DFT results

crystal & symmetry & system & functional & cell volume per atom [Å^3/atom] & observed \\
\hline
CdO & F-43m & - & DFT-PBEsol & 16.3 & CdO (Fm-3m): volume 12.95 Å³/atom (diffraction) \\
VMnZn & I4mm & - & DFT-PBEsol & 12.2 & - \\
Mg2STe & P3m1 & - & DFT (r2SCAN) & 27.7 & - \\
Hf2NbIrO8 & Cmm2 & - & DFT (r2SCAN) & 12.0 & - \\
RbCu2VS4 & Ama2 & - & r2SCAN+rVV10+SOC & 22.1 & volume 22.71 Å³/atom (293 K, diffraction) \\
AuAg2 & C2/m & -2.25% biaxial strain parallel to (001) & DFT-PBEsol & 16.5 & - \\
TaNbAu10 & C2/m & - & OFR2 & 17.3 & - \\
spinel Ge3N4 & - & +1% strain applied along the [001] axis & Hartree-Fock & 9.7 & - \\